| compound | symmetry | case | functional | remark | result | measured |
|---|---|---|---|---|---|---|
| Na2AgCr2O8 | C2/m | - | r2SCAN+U | - | formation energy from the elements -1.61 eV atom⁻¹ | - |
| Bi2Mn2O3Se2 | I4/mmm, No. 139 | - | HSE06 | - | site magnetic moment (max.) 3.93 μ_B; magnetisation μ0M 0.00 T; energy of the lowest non-ferromagnetic order relative to the ferromagnetic state -188 meV per magnetic atom | - |
| K6Ag6BrF23 | Fmm2, No. 42 | - | r2SCAN | - | average volume per atom 17.2 A^3/atom | - |
| LaCo4Ru | P-6m2, No. 187 | - | r2SCAN | - | formation energy from the elements 0.06 eV atom⁻¹ | - |
| NbV7Te8 | C2/m | - | r2SCAN+rVV10 | - | formation energy from the elements -0.57 eV atom⁻¹ | - |
| SrTi3Ag5 | I4/mmm, No. 139 | - | r2SCAN | the magnetic order is undecided | net magnetization 0.00 μB per atom | - |
| CuMoO2 | R-3m, No. 166 | - | r2SCAN+U | - | K0 142 GPa | - |
| Cs2Se2O7 | C2/c, No. 15 | - | r2SCAN | - | shear modulus 7 GPa; modulus of elasticity in tension 19 GPa | - |
| barium aluminum oxide (BaAl2O4) | R-3, No. 148 | - | r2SCAN | - | net magnetization 0.00 μB per atom | - |
| Cr2Si | I4/mcm | - | r2SCAN | the magnetic order is undecided | net magnetization 0.20 μB per atom | - |
| Ru2O2(SO4) | P21/c, No. 14 | - | r2SCAN+U | - | formation energy from the elements -1.13 eV atom⁻¹ | - |
| Mg2V5O8 | P42/mmc | - | r2SCAN+U | - | maximum spin polarization of the current over all directions 19 %; maximum altermagnetic spin splitting 0.29 eV; mean altermagnetic band splitting 0.074 eV; altermagnetic (AM) stabilisation energy ΔE = min(E_non-AM) − min(EAM) 6.7 meV per magnetic atom | - |
| MnPdPt2 | P4/mmm, No. 123 | - | r2SCAN | - | formation energy from the elements -0.47 eV atom⁻¹ | - |
| CaMgFe2O5 | Cmcm, No. 63 | - | r2SCAN+U | - | average volume per atom 10.5 A^3/atom | - |
| CrWO4 | I41md, No. 109 | - | HSE06 | - | site magnetic moment (max.) 2.50 μ_B; magnetisation μ0M 0.73 T; energy of the lowest non-ferromagnetic order relative to the ferromagnetic state 8 meV per magnetic atom | - |
| MoNi4P | Pnma | - | r2SCAN | - | formation energy from the elements -0.25 eV atom⁻¹ | - |
| Li2Pd2H | Cmce, No. 64 | - | PBEsol | - | K0 81 GPa | - |
| BiVSiO6 | P-6c2 | - | r2SCAN+rVV10 | - | formation energy from the elements -2.12 eV atom⁻¹ | - |
| ZrFe5Ge | Cmcm, No. 63 | - | r2SCAN | - | net magnetization 1.25 μB per atom | - |
| LuCoC | P4/mmm, No. 123 | (211) facet | r2SCAN | - | electron work function 3.17 eV | - |
| YMgCu4 | F-43m, No. 216 | (100) facet | r2SCAN | - | specific surface energy 1.48 J m-2 | - |
| NaFe4Sb12 | P1, No. 1 | - | r2SCAN | - | volumetric mass density 6.81 g/cc; E_hull (compound itself excluded from the hull) 203 meV/atom; cohesive energy Ec 2.81 eV atom⁻¹; DOS at the Fermi level 0.43 per eV per atom | - |
| Fe6BeGa | P4/mmm, No. 123 | - | PBEsol | - | theoretical bandgap 0.00 eV | - |
| Gd3In5O12 | Ia-3d, No. 230 | - | r2SCAN | - | formation energy from the elements -2.47 eV atom⁻¹ | - |
| bismuth manganese trioxide (BiMnO3) | C2/c, No. 15 | - | r2SCAN+U fit to orders, Monte Carlo | - | Curie temperature from exchange parameters fitted to energies of magnetic configurations 423 K | Curie temperature = 102 K (monoclinic perovskite) |
| iron(II) orthosilicate (Fe2SiO4) | R3m, No. 160 | - | r2SCAN | - | average volume per atom 9.8 A^3/atom | Fe2SiO4 (Pnma): volume = 10.94 Å³/atom (153 K, diffraction) |
| PtRh2Se5 | P-1 | - | r2SCAN+rVV10 | - | formation energy from the elements -0.47 eV atom⁻¹ | - |
| La3NbS5 | C2, No. 5 | - | a learned potential, on a structure that the potential relaxed and DFT didn't | - | volume after relaxation with a machine-learning interatomic potential instead of DFT 24.12 A^3/atom; ΔEf with both energy and relaxation from an ML potential instead of DFT -2.068 eV atom⁻¹; ΔE_MLIP vs. competing phases (MLIP-relaxed, not DFT-relaxed) 168 meV/atom | - |
| CuMgCdInSe4 | I-4 | - | r2SCAN+rVV10 | - | E_hull (compound itself excluded from the hull) 19 meV/atom | - |
| ZnRh2SnO6 | P2/c, No. 13 | - | r2SCAN+rVV10 | - | theoretical bandgap 0.59 eV | - |
| Co4H | Pm-3m, No. 221 | double counting: fixed, kelvin: 600 | PBEsol+DMFT at 600 K with a fixed double counting, paramagnetic | - | energy gap from paramagnetic DMFT 0.0 eV; DMFT mass renormalization 2.10; electronic specific heat coefficient γ per formula unit from dynamical mean-field theory 59.7 mJ/(mol K²); largest long-time local moment (z component, paramagnetic DMFT) 0.90 μ_B; largest instantaneous local magnetic moment along one axis from DMFT 1.67 μ_B | - |
| Tb3V | Pnma | - | r2SCAN | - | volumetric mass density 7.74 g/cc; E_hull (compound itself excluded from the hull) 149 meV/atom; DOS at the Fermi level 0.58 per eV per atom | - |